Simulation summary

Crystal & Symmetry & Case & Theory & Remark & Result & experiment \\
\hline
MnS & P6$_{3}$/mmc & at 10 GPa & DFT (PBE) & - & ⟨v$_{F}$⟩ 2.592 10⁵ m/s; max. atomic spin moment m$_{s}$ 2.781 μB & MnS (Fm-3m) at ambient pressure: ordered moment = 4.54 μB (powder, for Mn, 4.2 K, neutron diffraction) \\
ordered Hf$_{0.125}$Ti$_{0.875}$Si & Pmmm & - & DFT (PBE) & doubtful: it includes the strain energy of another functional's geometry & heat of formation -0.51 eV atom⁻¹ & - \\
Re$_{3}$NbS$_{4}$Se$_{4}$ & Pm & - & PET-OMat-S (machine-learned potential) & doubtful: it includes the strain energy of another functional's geometry & heat of formation -0.48 eV atom⁻¹ & - \\
Al$_{2}$InSc$_{2}$N$_{5}$ & Immm & +1.5% uniaxial strain along [100] & PET-OMat-S (machine-learned potential) & - & cell volume per atom 10.8 Å³ per atom & - \\
Na2Li2OTe & R-3m & - & DFT (PBEsol) & - & cell volume per atom 20.2 Å³ per atom & - \\
VTi$_{3}$O$_{8}$ & Cm & - & DFT (PBEsol) & - & heat of formation -2.96 eV atom⁻¹ & - \\
BaNCOCl & P21/m & - & SevenNet-l3i5 (machine-learned potential) & - & heat of formation -1.62 eV atom⁻¹ & - \\
VHf$_{4}$CN$_{4}$ & R3m & - & SevenNet-l3i5 (machine-learned potential) & - & incompressibility 251 GPa & - \\
SnWS$_{3}$Te & P2$_{1}$/m & - & HSE06 hybrid DFT & - & calculated electronic band gap 0.00 eV & - \\
Nb2VN3 & Immm & at 3 GPa & PET-OMat-S (machine-learned potential) & - & cell volume per atom 10.3 Å³ per atom & - \\
NaSbO$_{2}$ & P4mm & - & DFT (PBEsol) & - & D$_{calc}$ 4.928 g/cm^3; average nearest-neighbor distance ⟨d$_{NN}$⟩ 2.139 Å; shortest Sb–neighbor distance in the first coordination shell 2.091 Å; largest Sb–ligand distance in the first coordination shell 2.091 Å & - \\
chalcopyrite CdSiAs$_{2}$ & I$\bar{4}$2d & +1.5% biaxial strain in the (001) plane & PBE+D3(BJ) & without LO-TO splitting & highest-frequency Γ mode without LO–TO splitting 384 cm-1 & - \\